Compound & Symmetry & Case & Method & Result & experimental value \\
\hline
NbWSe$_2$Te$_2$ & P3m1, trigonal & - & PBE+D3(BJ) & a-axis lattice constant 3.455 Å; c 13.11 Å & - \\
ordered W$_{0.5}$Mo$_{0.5}$Si$_2$ & P4/mmm, tetragonal & - & PBEsol & a-axis lattice constant 3.198 Å; c 7.820 Å; density ρ 8.140 g/cc; avg. NN distance r$_{NN}$ 2.591 Å; shortest interatomic contact 2.573 Å & - \\
Y3TlZnP4 & P-43m & Mg substituting for Tl, 1 in 4 & PBE & a-axis lattice constant 6.435 Å; doped-site bond distance d$_{avg}$, averaged over the 4 nearest neighbours 2.793 Å; lattice volume change on a per-atom basis -2.439 % & - \\
ordered Cd$_{0.5}$Zn$_{0.5}$O & P3m1, trigonal & Ga-for-Zn substitution, 1/9 substitution & PBEsol & a-axis lattice constant 3.364 Å; c 5.646 Å; doped-site bond distance d$_{avg}$, averaged over the 4 nearest neighbours 1.897 Å; lattice volume change on a per-atom basis 0.212 % & - \\
In2AlP2Sb & Imm2 & - & r²SCAN & a-axis lattice constant 4.203 Å; b-axis length 4.251 Å; c 17.97 Å; density ρ 4.555 g/cc; avg. NN distance r$_{NN}$ 2.536 Å; shortest interatomic contact 2.441 Å & - \\
Ti$_6$IrAu & Pm$\bar{3}$, cubic & - & PBEsol & a-axis lattice constant 4.994 Å & - \\
TaZnB4 & Pmmm & Ga substituting for Zn, 1 in 4 & PBE & a-axis lattice constant 3.066 Å; b-axis length 3.351 Å; c 5.351 Å; doped-site bond distance d$_{avg}$, averaged over the 12 nearest neighbours 2.427 Å; lattice volume change on a per-atom basis 0.196 % & - \\
Rh2GeSi & Pmn21 & - & PBE & a-axis lattice constant 3.200 Å; b-axis length 5.684 Å; c 6.487 Å; density ρ 8.627 g/cc; avg. NN distance r$_{NN}$ 2.463 Å; shortest interatomic contact 2.440 Å & - \\
ThGa$_2$ & P6/mmm, hexagonal & ε$_{biaxial}$ = -0.75%, strain plane (0001) & PBEsol & a-axis lattice constant 4.188 Å; c 4.222 Å & unstrained ThGa2 (P6/mmm): a = 4.249, c = 4.253 Å (diffraction) \\
HfSeS & Cm & - & PBE+D3(BJ) & a-axis lattice constant 6.339 Å; b-axis length 10.98 Å; c 5.973 Å; conventional unit cell angle β 90.71 deg & - \\
ordered In$_{0.875}$Al$_{0.125}$N & Pm, monoclinic & Y-for-In substitution (site 2 of 7), 1/14 substitution & PBE & a-axis lattice constant 6.132 Å; b-axis length 3.533 Å; c 11.43 Å; doped-site bond distance d$_{avg}$, averaged over the 4 nearest neighbours 2.225 Å; lattice volume change on a per-atom basis 0.896 % & - \\
Ge2Si3 & C2/m & - & PBE & a-axis lattice constant 13.09 Å; b-axis length 3.947 Å; c 9.668 Å; conventional unit cell angle β 119.5 deg & - \\